First-principles data

1. HfSSe (space group P3m1), +4.5% [0001] uniaxial strain, lateral dimensions fixed: optB88-vdW calculated smallest valence-to-conduction band gap at the same k-point 1.674 eV
2. Sc₂GaN₃ (space group Immm), at 20 GPa: r²SCAN calculated smallest valence-to-conduction band gap at the same k-point 2.116 eV
3. LiNbO3-type MgSiO₃, under uniaxial strain of -2.4% in the [11̄00] direction: HSE06@PBE calculated smallest valence-to-conduction band gap at the same k-point 7.649 eV [observed: unstrained MgSiO3 (enstatite, Pbca): band gap 8.8 eV (300 K, normal-incidence specular reflectance)]
4. CsAuSe (space group Cmcm), (001) in-plane biaxial strain of +1.5%: WC calculated smallest valence-to-conduction band gap at the same k-point 1.845 eV
5. PbGe₃S₂Se₂ (space group Imm2): LDA calculated smallest valence-to-conduction band gap at the same k-point 0.305 eV
6. MgHfO₃ (space group R3̄), lattice parameters set to MgTiO₃ values: PBE calculated smallest valence-to-conduction band gap at the same k-point 5.159 eV
7. ZrSiO₄ (space group P2): r²SCAN calculated smallest valence-to-conduction band gap at the same k-point 5.286 eV
8. CdF₂, nanosheet, uniaxial Δa/a0 = +1.6%, with a the shortest lattice vector: RPBE calculated smallest valence-to-conduction band gap at the same k-point 3.966 eV
9. K₂Li₃GaO₄ (space group P2₁/c), (001) in-plane biaxial strain of +0.8%: HSE06@PBE calculated smallest valence-to-conduction band gap at the same k-point 5.031 eV
10. open-framework Si (Si24): LDA calculated smallest valence-to-conduction band gap at the same k-point 0.516 eV [observed: smallest direct gap 1.51 eV (single crystal, optical absorption)]
11. CdAl₂S₄ (space group Fd3̄m), lattice parameters set to ZnAl₂S₄ values: HSE06@PBE calculated smallest valence-to-conduction band gap at the same k-point 3.538 eV [observed: CdAl2S4 (I-4): optical gap 3.94 eV (assuming a direct transition, at 85 K, from optical transmittance and reflectance, on a single crystal)]
12. LaNbSe₄ (space group I4₁/a), (001) in-plane biaxial strain of -2%: optB88-vdW calculated smallest valence-to-conduction band gap at the same k-point 0.727 eV
13. Ga₂Si₂O₇ (space group Fd3̄m), at 6 GPa: HSE06@PBE calculated smallest valence-to-conduction band gap at the same k-point 4.055 eV
14. PbCdSSe (space group P3m1): HSE06@PBE calculated smallest valence-to-conduction band gap at the same k-point 1.291 eV
15. CdSc₂O₄ (space group Fd3̄m): LDA calculated smallest valence-to-conduction band gap at the same k-point 2.688 eV
16. Dion–Jacobson layered perovskite CsLaNb₂O₇: HSE06@PBE calculated smallest valence-to-conduction band gap at the same k-point 3.777 eV
17. cubic BaTiO3 (space group Pm-3m), +1% biaxial strain in the (001) plane: HSE03 calculated smallest valence-to-conduction band gap at the same k-point 2.893 eV [observed: unstrained BaTiO3 (Pm-3m): band gap 3.41 eV (thermal gap from high-temperature equilibrium conductivity (above 600 C), conductivity minimum vs PO2)]
18. orthorhombic BaBr2 (space group Pnma), at 4 GPa: GLLB-SC calculated smallest valence-to-conduction band gap at the same k-point 6.776 eV
19. CdMg2ZnTe4 (space group Cm): PBEsol calculated smallest valence-to-conduction band gap at the same k-point 1.379 eV
20. ZnSnO₃ (space group R32): HSE06@PBE calculated smallest valence-to-conduction band gap at the same k-point 2.811 eV [observed: ZnSnO3 (R-3): band gap 3.7 eV (powder, optical absorption)]
21. Mg2GaAl3O8 (space group C2/m), -0.8% biaxial strain in the (100) plane: HSE06@PBE calculated smallest valence-to-conduction band gap at the same k-point 5.612 eV
22. Ga₂AlAs₂Sb (space group Cm), shear strain of +0.75% between the [001] and [010] directions: HSE06@PBE calculated smallest valence-to-conduction band gap at the same k-point 0.689 eV
23. InS (space group P6₃mc): r2SCAN+D3(BJ)-ATM calculated smallest valence-to-conduction band gap at the same k-point 1.262 eV [observed: InS (orthorhombic, Pnnm): smallest direct gap 2.58 eV (single crystal, 10 K, optical absorption)]
24. NaMgBO₃ (space group C2/c): PBE0@PBE calculated smallest valence-to-conduction band gap at the same k-point 6.379 eV